PBEsol+DMFT at 600 K with a fixed double counting, paramagnetic predicts that BaNiSn₃ in I4mm has a gap in the paramagnetic DMFT spectral function of 0.0 eV, a mass renormalisation factor within DMFT of 1.10, a Sommerfeld coefficient γ per formula unit from DMFT of 4.8 mJ/(mol K²), a largest DMFT instantaneous on-site magnetic moment (z component) of 0.94 μB and a maximum persistent local moment μ_loc (one Cartesian component, paramagnetic DMFT) of 0.04 μB.
r²SCAN+DMFT at 600 K, paramagnetic predicts that Ca₂VO₃ in P3̄m1 (double counting: following, kelvin: 600) has a gap in the paramagnetic DMFT spectral function of 3.4 eV, a maximum persistent local moment μ_loc (one Cartesian component, paramagnetic DMFT) of 2.91 μB and a largest DMFT instantaneous on-site magnetic moment (z component) of 2.99 μB.
PBEsol+DMFT at 600 K with a fixed double counting, paramagnetic predicts that NbMnP in Pnma has a gap in the paramagnetic DMFT spectral function of 0.0 eV, a mass renormalisation factor within DMFT of 3.14, a Sommerfeld coefficient γ per formula unit from DMFT of 39.9 mJ/(mol K²), a largest DMFT instantaneous on-site magnetic moment (z component) of 2.35 μB and a maximum persistent local moment μ_loc (one Cartesian component, paramagnetic DMFT) of 1.44 μB.
PBEsol+DMFT at 600 K with a fixed double counting, paramagnetic gives Sr₂CuNiN₂ in Pmmm (double counting: fixed, bands: pbesol, kelvin: 600) a gap in the paramagnetic DMFT spectral function of 0.0 eV, a mass renormalisation factor within DMFT of 1.69, a Sommerfeld coefficient γ per formula unit from DMFT of 6.3 mJ/(mol K²), a maximum persistent local moment μ_loc (one Cartesian component, paramagnetic DMFT) of 0.25 μB and a largest DMFT instantaneous on-site magnetic moment (z component) of 1.08 μB.
r²SCAN+DMFT at 600 K with a fixed double counting, paramagnetic predicts that Mn₃AlC in Pm3̄m has a gap in the paramagnetic DMFT spectral function of 0.0 eV, a largest DMFT instantaneous on-site magnetic moment (z component) of 2.48 μB and a maximum persistent local moment μ_loc (one Cartesian component, paramagnetic DMFT) of 1.64 μB.
PBEsol+DMFT at 600 K with a fixed double counting, paramagnetic gives LiFe₂F₆ in P4₂nm (double counting: fixed, bands: pbesol, kelvin: 600) a gap in the paramagnetic DMFT spectral function of 0.8 eV, a maximum persistent local moment μ_loc (one Cartesian component, paramagnetic DMFT) of 4.63 μB and a largest DMFT instantaneous on-site magnetic moment (z component) of 4.66 μB.
r²SCAN+DMFT at 600 K with a fixed double counting, paramagnetic predicts that C15 CaNi₂ in Fd3̄m has a gap in the paramagnetic DMFT spectral function of 0.0 eV and a mass renormalisation factor within DMFT of 1.41. Measurements on it find a band gap of 0 eV (a metal, no gap).
PBEsol+DMFT at 600 K with U = 5.9 eV and a fixed double counting, paramagnetic gives Ni₄AlGe₃ in R3 (u: 5.9, double counting: fixed, bands: pbesol, kelvin: 600) a gap in the paramagnetic DMFT spectral function of 0.0 eV, a mass renormalisation factor within DMFT of 1.09, a Sommerfeld coefficient γ per formula unit from DMFT of 9.7 mJ/(mol K²), a maximum persistent local moment μ_loc (one Cartesian component, paramagnetic DMFT) of 0.03 μB and a largest DMFT instantaneous on-site magnetic moment (z component) of 0.97 μB.
r²SCAN+DMFT at 600 K with a fixed double counting, paramagnetic gives V₃Te₄ in C2/m a gap in the paramagnetic DMFT spectral function of 0.0 eV, a largest DMFT instantaneous on-site magnetic moment (z component) of 2.82 μB and a maximum persistent local moment μ_loc (one Cartesian component, paramagnetic DMFT) of 2.52 μB.
r²SCAN+DMFT at 600 K, paramagnetic gives V₂Si₂O₇ in P1̄ (double counting: following, kelvin: 600) a gap in the paramagnetic DMFT spectral function of 2.23 eV, a maximum persistent local moment μ_loc (one Cartesian component, paramagnetic DMFT) of 1.98 μB and a largest DMFT instantaneous on-site magnetic moment (z component) of 2.14 μB.
PBEsol+DMFT at 600 K with U = 4.1 eV and J = 0.1 eV, paramagnetic gives BaSrMo₂O₆ in Fm3̄m (u: 4.1, j: 0.1, double counting: following, bands: pbesol, kelvin: 600) a gap in the paramagnetic DMFT spectral function of 0.0 eV, a mass renormalisation factor within DMFT of 1.32, a Sommerfeld coefficient γ per formula unit from DMFT of 13.2 mJ/(mol K²), a maximum persistent local moment μ_loc (one Cartesian component, paramagnetic DMFT) of 0.24 μB and a largest DMFT instantaneous on-site magnetic moment (z component) of 1.57 μB.
r²SCAN+DMFT at 600 K with a fixed double counting, paramagnetic gives MoSi2-type Ti₂Pd a gap in the paramagnetic DMFT spectral function of 0.0 eV, a mass renormalisation factor within DMFT of 1.10, a Sommerfeld coefficient γ per formula unit from DMFT of 4.6 mJ/(mol K²), a largest DMFT instantaneous on-site magnetic moment (z component) of 1.63 μB and a maximum persistent local moment μ_loc (one Cartesian component, paramagnetic DMFT) of 0.10 μB.